Calculations on MgPd6Ga (P4/mmm) with MACE-MPA-0 (machine-learned potential) yield a mean atomic volume of 16 Å3/atom.
With r2SCAN+D3(BJ), we obtain for Pt$_{2}$Zr$_{2}$S$_{6}$TeSe (P1, No. 1) a mean atomic volume of 22 Å3/atom.
With r2SCAN, we obtain for Sc2RuPt (Fm-3m) a mean atomic volume of 17 Å3/atom.
With r2SCAN, we obtain for PbHgCu$_{2}$S$_{3}$Se (Cm, No. 8) a mean atomic volume of 23 Å3/atom.
Calculations on LiHfRh4Zn2 (P4/mmm) with PET-MAD-S 1.6 (machine-learned potential) yield a mean atomic volume of 14 Å3/atom.
Calculations on BaIrO3 (P63/mmc) with PBEsol yield a mean atomic volume of 14 Å3/atom. Measurements on BaIrO3 (Pm-3m) find a volume of 13.79 Å³/atom (diffraction).
Calculations on L12 Pt$_{3}$Hf (Pm$\bar{3}$m, No. 221) with vdW-DF-cx yield a mean atomic volume of 16 Å3/atom. As measured, Pt3Hf (P63/mmc) has a volume of 15.83 Å³/atom (diffraction).
With PET-OMAD-S (machine-learned potential), we obtain for HfZrTa2NbC5 (Imm2) (+1.5% biaxial strain in the (001) plane) a mean atomic volume of 12 Å3/atom.
With PBEsol, we obtain for FeB (iron monoboride) (Pnma, No. 62) (opposite spins on successive (010) layers) a mean atomic volume of 8 Å3/atom. In the lab, FeB (Pnma) shows a volume of 8.23 Å³/atom (300 K, diffraction).
With vdW-DF2, we obtain for Pb$_{3}$Pt$_{2}$ (P$\bar{3}$m1, No. 164) a mean atomic volume of 29 Å3/atom.
With PBEsol, we obtain for SmS2 (P21/c) a mean atomic volume of 20 Å3/atom.
With PBEsol, we obtain for Pb$_{2}$CGe (R3m, No. 160) (uniaxially strained by +0.75% along [0001]) a mean atomic volume of 25 Å3/atom.
With PBEsol, we obtain for Al$_{5}$ZnIr$_{6}$ (Cmmm, No. 65) a mean atomic volume of 13 Å3/atom.
With PET-OMat-S (machine-learned potential), we obtain for MnLaSbO$_{6}$ (P312, No. 149) a mean atomic volume of 14 Å3/atom.
Calculations on XeF$_{2}$ (xenon(II) fluoride) (I4/mmm, No. 139) (uniaxially strained by +0.75% along [001]) with LDA yield a mean atomic volume of 18 Å3/atom.
With PBEsol, we obtain for Sn$_{4}$AuCuZrHf (Pmm2, No. 25) a mean atomic volume of 20 Å3/atom.
With r2SCAN, we obtain for In$_{4}$ZnAs$_{4}$S (R3m, No. 160) a mean atomic volume of 27 Å3/atom.
With LDA, we obtain for octahydridosilsesquioxane (Si2O3H2) (R-3) a mean atomic volume of 11 Å3/atom. As measured, it has a volume of 13.20 Å³/atom (diffraction).
Calculations on Cu$_{4}$AgRu$_{2}$ (R3m, No. 160) ((0001) biaxial strain, ε = +0.75%) with PET-OMAD-S (machine-learned potential) yield a mean atomic volume of 13 Å3/atom.
Calculations on GaNb$_{4}$C$_{3}$ (P6$_{3}$/mmc, No. 194) ((0001) biaxial strain, ε = +1.6%) with r2SCAN yield a mean atomic volume of 13 Å3/atom.
With r2SCAN, we obtain for VPd3 (Pm-3m) (+4.5% uniaxial strain along [001]) a mean atomic volume of 15 Å3/atom. Experiment gives unstrained VPd3 (I4/mmm) a volume of 14.34 Å³/atom (diffraction).
With PET-OMAD-S (machine-learned potential), we obtain for Ga2Mg5Bi (I4/mmm) (-0.8% biaxial strain in the (001) plane) a mean atomic volume of 21 Å3/atom.
Calculations on Ni$_{3}$P$_{2}$ (P$\bar{4}$m2, No. 115) with HSE06 yield a mean atomic volume of 12 Å3/atom.
With HSE03, we obtain for Ag$_{2}$Pt$_{4}$Se$_{3}$S$_{3}$ (P3m1, No. 156) a mean atomic volume of 20 Å3/atom.
Calculations on SnPtZn (F$\bar{4}$3m, No. 216) with r2SCAN+rVV10 yield a mean atomic volume of 19 Å3/atom.
With HSE06, we obtain for Ca2Pt2In (C2/c) a mean atomic volume of 23 Å3/atom.
Calculations on MgK$_{2}$Cl$_{2}$I$_{2}$ (I4/mmm, No. 139) (pressure: 2 GPa) with LDA yield a mean atomic volume of 27 Å3/atom.
With PET-OMAD-S (machine-learned potential), we obtain for Ga$_{3}$In$_{8}$ (C2/m, No. 12) (remark: doubtful: it relaxed to a cell whose proportions differ from the given one's by over 8%) a mean atomic volume of 24 Å3/atom.
With HISS, we obtain for L12 Ir$_{3}$Ti (Pm$\bar{3}$m, No. 221) (pressure: 8 GPa) a mean atomic volume of 14 Å3/atom. In the lab, Ir3Ti (Pm-3m) at ambient pressure shows a volume of 14.36 Å³/atom (diffraction).
Calculations on CuAg$_{7}$ (C2/m, No. 12) with GFN1-xTB (tight binding) yield a mean atomic volume of 18 Å3/atom.
Calculations on Cu2Al3 (P-3m1) (+0.8% uniaxial strain along [1-100]) with PET-OMAD-S (machine-learned potential) yield a mean atomic volume of 15 Å3/atom.
Calculations on delafossite copper indium oxide with PET-OMat-S (machine-learned potential) yield a mean atomic volume of 14 Å3/atom. In experiments on it, the volume is 13.60 Å³/atom (diffraction).